DFT results

| Compound | experiment | Functional | Calculated VBM–CBM gap [eV] |
|---|---|---|---|
| tetradymite-type Bi₂TeSe₂ | Bi2TeSe2 (alloy, R-3m): band gap 0.25 eV (ARPES at 10-80 K) | HSE06 | 1.20 |